Computed values

C4H12Ag2N4O8Pt (P21/c), under 1 GPa pressure | r2SCAN+D3(BJ) | theoretical band gap: 1.52 eV
SrCaPd2O6 (Amm2), uniaxially strained by -2.4% along [010], zero transverse strain | HSE06 hybrid DFT | theoretical band gap: 2.19 eV
C16H8F2N2S2 (P21/c) | rVV10 | theoretical band gap: 0.37 eV
Ga2B2N3As (P3m1), under 6 GPa pressure | HSE06 hybrid DFT | theoretical band gap: 0.00 eV
corundum-type V2O3 (R-3c) | HSE06 hybrid DFT (remark: doubtful) | theoretical band gap: 0.70 eV [measured: V2O3 (monoclinic, antiferromagnetic insulator, C2/c): band gap 0.75 eV (single crystal, optical conductivity)]
Zr2Pt2GaBi (I-42d), (110) biaxial strain, ε = -1% | DFT (PBEsol) | theoretical band gap: 0.91 eV
Sn2SeTe (Pmn21), with the lattice vectors of Ge2SeTe | vdW-DF3-opt1 | theoretical band gap: 0.00 eV
Ba3CaS4 (P4/mmm) | evGW@r2SCAN | theoretical band gap: 3.78 eV
Ta3Ru3Pd2 (Pmmm), (100) biaxial strain, ε = -2.25% | DFT (PBEsol) | theoretical band gap: 0.00 eV
PtCu2Al3 (P4/mmm) | HSEsol | theoretical band gap: 0.00 eV
LaNiO6Br (P312), with the lattice vectors of LaNiO6I | HISS | theoretical band gap: 4.10 eV
AlGaS2Te (Cc) | WC | theoretical band gap: 1.96 eV